cubic SrF2 in Fm-3m, +1.2% biaxial strain in the (110) plane; HSE06@PBE; calculated smallest direct gap 9.079 eV
Ba2GaTaO6 in P4/mmm; PBEsol (remark: doubtful); longest distance from Ga to its first shell of neighbours 2.116 Å
hcp titanium; PBEsol; density 4.750 g/cm³; mean distance to the nearest neighbour 2.840 Å; lattice constant a 2.903 Å; lattice constant c 4.587 Å; shortest distance from Ti to another atom 2.840 Å [observed: density = 4540 kg/m³, or 4.54 g/cm³ (at STP), a = 2.95, c = 4.684 Å (hcp, 298 K, average of several determinations)]
rocksalt lanthanum arsenide, (001) plane strained biaxially by -1.2%; CHGNet 0.3.0 (machine-learned potential); volume 29 Å³ per atom [observed: unstrained LaAs (Fm-3m): volume = 29.09 Å³/atom (diffraction)]
MgHgS2 in #160; MACE-MPA-0 (machine-learned potential); elastic constant C44 14.03 GPa; Poisson's ratio (Hill average) 0.357; longitudinal speed of sound in a polycrystal 3.971 km/s; transverse speed of sound in a polycrystal 1.874 km/s; elastic Debye temperature 214.3 K
yttrium indium oxide in #155; PBEsol; lattice constant a 5.608 Å; lattice constant c 14.97 Å; density 6.150 g/cm³; mean distance to the nearest neighbour 2.176 Å
Zn4Se3Te in #8, +3% uniaxial strain parallel to [010]; PBE; calculated smallest direct gap 0.818 eV
PZO in #99; PW91; mean electron effective mass 0.33 electron masses
Ba2WCrO6 in I4/mmm; r2SCAN; calculated gap between filled and empty bands at the mesh's k-points, which can be wider than the band gap (0 if under 0.1 eV) 0.00 eV
In3GaTe2Se2 in #22, under uniaxial strain of +2% in the [001] direction, other dimensions fixed; r2SCAN; calculated band gap 0.3 eV
RuVO4 in #65; PBE; density of states within about 0.2 eV of the Fermi level 0.632 states/eV per atom
SnS2 in P42/nmc; PBE+D3(BJ) (remark: doubtful); static dielectric constant 12 [observed: SnS2 (P-3m1): static permittivity = 6.2 (along c)]
AgRu3 in #221; r2SCAN (remark: doubtful); formation energy 0.6 eV per atom
Mg2Cd2Se3Te in #156, (0001) plane strained biaxially by +3.6%; LDA; energy relative to the unstrained cell 16.87 meV/atom; mean in-plane stress, positive in tension 2.545 GPa
Zr3SiO8 in #65; HSE06; calculated smallest direct gap 4.143 eV
InLiO in #123; PET-OMAD-S (machine-learned potential); volume 13 Å³ per atom
HfTa2C2Si in #156, strained +3% in shear between [0001] and [1-100]; LDA; density of states within about 0.2 eV of the Fermi level 0.418 states/eV per atom
TiSnTaS6, freestanding sheet, in-plane strain: +2.4%, biaxial; r2SCAN; density of states within about 0.2 eV of the Fermi level 0.206 states/eV per atom; energy relative to the unstrained cell 11.34 meV/atom; mean in-plane stress, positive in tension 2.026 N/m
Sc2GeSiO7 in #8; SevenNet-l3i5 (machine-learned potential) (remark: without LO-TO splitting); highest zone-center phonon frequency 1038 cm⁻¹
MgZnO2 in #12; GLLB-SC; calculated band gap 4.0 eV [observed: MgZnO2 (alloy, P63mc): band gap = 4.5 eV (film)]
La2ScAlSe6 in #123; PBEsol; volume 24 Å³ per atom
SrAg2 in #227, using the NaAg2 cell parameters; PBE; mean distance to the nearest neighbour 2.998 Å; mean distance from the Sr site to its 16 nearest neighbours 3.361 Å
ZrTi2 in #191, (0001) plane strained biaxially by +1.5%; SevenNet-0 (machine-learned potential); energy relative to the unstrained cell 1.495 meV/atom; mean in-plane stress, positive in tension 0.838 GPa
VTaSe4 in #187, ↑↓↑↓ spin stacking of (10-10) planes; PBE+D3(BJ); largest spin moment on one atom 0.334 μB; energy relative to the ferromagnetic start 59.89 meV per V atom
SnGeO4 in P2/c, -2.4% biaxial strain in the (100) plane; optB88-vdW; calculated band gap 2.0 eV
MoS2, sheet, +0.8% biaxial strain in its plane; HSE06@PBE; electron affinity 3.9 eV
Mn3ZnC in #221; PBEsol; volume 11 Å³ per atom
rocksalt tin antimonide; PET-OMAD-S (machine-learned potential); bulk modulus 55 GPa
MgZnSe2 in #156; PBEsol; static dielectric constant 9
Pb2SnTiO6 in #123; PBEsol (remark: doubtful: it includes the strain energy of another functional's geometry); formation energy -1.9 eV per atom
arsenic tritelluride, freestanding sheet; PBE; calculated smallest direct gap 0.971 eV
Ga4Al4P7As in #156; GLLB-SC; mean electron effective mass 0.34 electron masses